Computed values

[DFT-HSE06] Al4N3P (Pm, No. 6): computed Eg^dir = 1.509 eV
[DFT-r2SCAN] aluminum selenide (R-3c, No. 167), on the lattice of Cr2Se3: computed Eg^dir = 2.263 eV [expt.: unstrained Al2Se3 (defect wurtzite, P63mc): band gap = 3.1 eV (300 K)]
[AM05] tantalum pentoxide (C2/m, No. 12), +1% biaxial strain in the (100) plane: computed Eg^dir = 3.234 eV [expt.: unstrained Ta2O5 (Amm2): band gap = 4.0 eV (powder, diffuse reflectance)]
[GW (G₀W₀@PBE)] Li2HgSe2 (I4/mmm, No. 139): computed Eg^dir = 1.691 eV